formula & symmetry & system & functional & remark & result & measured \\
\hline
RuMo & P-3m1 & - & WC & - & density of states within about 0.2 eV of the Fermi level 1.052 states/eV per atom & - \\
AlInSc2O6 & R3 & - & DFT (PBE) & - & hole mass (harmonic mean over directions) 1.671 m_e & - \\
SnZrHf2O8 & R3m & - & r2SCAN meta-GGA & doubtful: it includes the strain energy of another functional's geometry & formation energy -3.17 eV per atom & - \\
Ti2ZrHfO8 & Cmm2 & - & MACE-MPA-0+D3(BJ) (machine-learned potential) & - & formation energy -3.40 eV per atom & - \\
ZrNb2N3 & P-3m1 & - & LDA (VWN) & - & density of states within about 0.2 eV of the Fermi level 0.420 states/eV per atom & - \\
SnFeCu2S4 & Fmm2 & applied [010]–[100] shear of +2.25% & MACE-MPA-0 (machine-learned potential) & - & energy relative to the unstrained cell 0.445 meV/atom; shear stress 0.315 GPa & - \\
AgLaO2 & R-3m & - & DFT-LDA & - & volume 18.7 Å³ per atom & - \\
Sn3SiGe2 & Imm2 & (001) in-plane biaxial strain of +2%, no out-of-plane cell relaxation & DFT-LDA & - & energy relative to the unstrained cell 8.509 meV/atom; mean in-plane stress, positive in tension 2.428 GPa & - \\
A-type Y2O3 & - & - & GW (G0W0@PBEsol) & - & calculated band gap 5.91 eV & Y2O3 (Ia-3): band gap = 5.6 eV (approximate value) \\
YbNaTe2 & R-3m & - & DFT (PBEsol) & - & density 6.277 g/cm³; mean distance to the nearest neighbour 3.061 Å; lattice constant a 4.301 Å; lattice constant c 22.36 Å; mean distance from the Te site to its 6 nearest neighbours 3.107 Å & - \\
HfSnSiO6 & P2 & - & HSE06@PBE & - & calculated band gap 5.12 eV & - \\
Pt2GeSi & P21 & in the unit cell of Co2GeSi & DFT (PBE) & - & density of states within about 0.2 eV of the Fermi level 0.283 states/eV per atom & - \\
CdP4 & P41212 & - & r2SCAN meta-GGA & - & volume 20.6 Å³ per atom & CdP4 (P21/c): volume = 20.67 Å³/atom (diffraction) \\
Pd2Ni3 & I4/mmm & - & DFT (PBE) & - & density of states within about 0.2 eV of the Fermi level 1.569 states/eV per atom; spin polarisation near the Fermi level -70.04 %; largest spin moment on one atom 0.729 μB & - \\
LaSi2 & P6/mmm & - & DFT (PBE) & doubtful & mean Fermi velocity 5.319 10⁵ m/s & - \\
In3Sc2YN6 & C2 & - & DFT-LDA & - & electron effective mass 0.20 electron masses & - \\
CoCu & P-6m2 & - & optB86b-vdW & - & volume 11.2 Å³ per atom & - \\
SrAl2B2O7 & R32 & - & DFT (PBE) & doubtful: it includes the strain energy of another functional's geometry & formation energy -2.81 eV per atom & - \\
SnIn2Au9 & P-3m1 & - & r2SCAN meta-GGA & - & formation energy -0.07 eV per atom & - \\
FePtNi2 & P-3m1 & - & EAM (force field) & - & shear modulus (Hill average) 54.02 GPa; Young's modulus (Hill average) 146.7 GPa; elastic constant C11 236.9 GPa; elastic constant C12 159.9 GPa; elastic constant C13 115.9 GPa; elastic constant C33 295.6 GPa & - \\
TiZrBa2O6 & P4mm & -2% axial strain in the [100] direction & GLLB-SC & - & calculated band gap 4.90 eV & unstrained TiZrBa2O6 (alloy, Pm-3m): band gap = 3.3 eV (diffuse reflectance) \\
Co3Ir & P-6m2 & (0001)-plane biaxial strain: +1% & DFT (PBE) & - & magnetic moment 1.27 μB per atom & - \\
Ga2InN3 & P63mc & +2% axial strain in the [11-20] direction & HSE06@PBE & - & calculated band gap 1.58 eV & - \\
CoP & Fm-3m & - & PET-OMat-S (machine-learned potential) & - & volume 12.4 Å³ per atom & CoP (Pnma): volume = 11.66 Å³/atom (diffraction) \\